First-principles data

Calculations on a neutral H interstitial in BaPdF4 (I4/mcm) (24-atom cell) with HSE06@PBE (remark: doubtful) yield a calculated max. energy gap near EF of 2.507 eV.

With DFT (PBE), we obtain for a zinc-for-lithium substitution (6-fold site) in rhombohedral Li2TiMoO6 (R3, No. 146) (12.5% Zn substitution) (remark: doubtful) a M_tot per cell of 1 Bohr magnetons and a maximum local spin moment of 0.103 Bohr magnetons.

With DFT (PBEsol), we obtain for tetragonal LaNiBP (1 0 0) (P4/nmm, No. 129) (10.1 Å thick film) an E_vac − EF of 3.51 eV.

With DFT (PBE), we obtain for rhombohedral GaIn3As4 (11-20) (R3m, No. 160) (4.3 Å thick film) an ionization potential of 5.15 eV.

Calculations on a two-dimensional structure of Pb2Sn2SO3 with DFT (PBE) yield an E_vac − E_CBM of 2.55 eV.

Calculations on the (11-20) surface of Cd2PI (P3m1) (10.9 Å film) with DFT (PBE) yield an ionization potential of 4.93 eV.

Experiment gives MgZnO2 (alloy, P63mc) a band gap of 4.5 eV (film). Calculations on a neutral magnesium-site vacancy in rhombohedral MgZnO2 (R-3m, No. 166) (in-plane biaxial strain of -1.6%, (0001) orientation (pseudocubic {111}), 28-atom simulation cell) with HSEsol yield a calculated max. energy gap near EF of 3.755 eV, a calculated energy gap between occupied and unoccupied states of 0.000 eV, a M_tot per cell of 1.996 Bohr magnetons and a maximum local spin moment of 0.197 Bohr magnetons.

Calculations on tetragonal Pb2SeS (1 1 0) (P4/mmm, No. 123) (9.2 Å thick film) with DFT-LDA yield an E_vac − E_CBM of 4.08 eV.

As measured, B6P (R-3m) has a band gap of 3.3 eV (300 K, indirect). With PBE0, we obtain for rhombohedral B6P (R-3m, No. 166) a calculated max. energy gap near EF of 3.944 eV and a calculated energy gap between occupied and unoccupied states of 3.944 eV.

With DFT (PBEsol), we obtain for an iron-for-cobalt substitution (6-fold site) in CaCu5-type YCo5 (6.67% Fe substitution) a length of lattice vector a of 4.854 Å, a lattice parameter c of 3.890 Å, an average bond length at the dopant site (6 nearest neighbors) of 2.409 Å and a ΔV/V (per-atom volumes) of 0.450 %.

With DFT (PBEsol), we obtain for a neutral Hf-on-Re antisite (site 2 of 2) in HfRe2 (P63/mmc) (36-atom cell) a density of states N(E) averaged over approximately EF ± 0.4 eV of 0.816 states/eV per atom.

With DFT-LDA, we obtain for Heusler LiNi2Sn (1 1 0) (6.4 Å thick film) a density of states N(E) averaged over approximately EF ± 0.2 eV of 0.606 states/eV per atom.

Calculations on trigonal InSc2N3 (10-10) (P-3m1, No. 164) (8.4 Å thick film) with DFT-LDA yield an E_vac − E_CBM of 3.82 eV.

In experiments on bulk HfO2 (monoclinic, P21/c), the smallest direct gap is 5.61 eV (powder, 300 K, diffuse reflectance). With HSE06@PBE, we obtain for the (100) surface of HfO2 (P42/nmc) (3.5 Å film) a calculated min. direct gap of 5.737 eV.

Calculations on beta-Hg (1 1 0) (13.4 Å thick film) with DFT-LDA (remark: doubtful: it includes the strain energy of another functional's geometry) yield a surface energy of 0.40 J/m2.

With DFT (PBEsol), we obtain for the (010) surface of SnIn (C2/m) (10.1 Å film) a surface energy of 0.49 J/m2.

With DFT-LDA, we obtain for trigonal Si2CGe (P3m1, No. 156) a density of states N(E) averaged over approximately EF ± 0.2 eV of 0.237 states/eV per atom.

With r2SCAN+rVV10, we obtain for a neutral silicon-on-germanium antisite defect (3-fold site) in trigonal Ge2Si3C3Sn2 (P3m1, No. 156) (30-site supercell) a density of states N(E) averaged over approximately EF ± 0.4 eV of 0.076 states/eV per atom.

With HSE06 hybrid DFT, we obtain for monoclinic Cd4HgSSe4 (Cm, No. 8) a calculated band gap of 1.02 eV.

Calculations on a neutral molybdenum-site vacancy in hexagonal W4MoN5 (P-6m2, No. 187) (40-site supercell) with DFT (PBEsol) yield a density of states N(E) averaged over approximately EF ± 0.4 eV of 0.466 states/eV per atom.

With r2SCAN meta-GGA, we obtain for monoclinic HfZrTiN3 (C2, No. 5) a density of states N(E) averaged over approximately EF ± 0.4 eV of 0.395 states/eV per atom.

With PW91, we obtain for an iodine-for-sulfur substitution in hexagonal NbPbS2 (P63/mmc, No. 194) (1/16 substitution) a density of states N(E) averaged over approximately EF ± 0.4 eV of 0.293 states/eV per atom.

With DFT (PBEsol), we obtain for trigonal TiGeCSi (11-20) (P3m1, No. 156) (3.6 Å thick film) a surface energy of 1.24 J/m2.

Calculations on ScGaN2 (P4/mmm) with DFT (PBE) yield a cell volume per atom of 10.8 A^3/atom.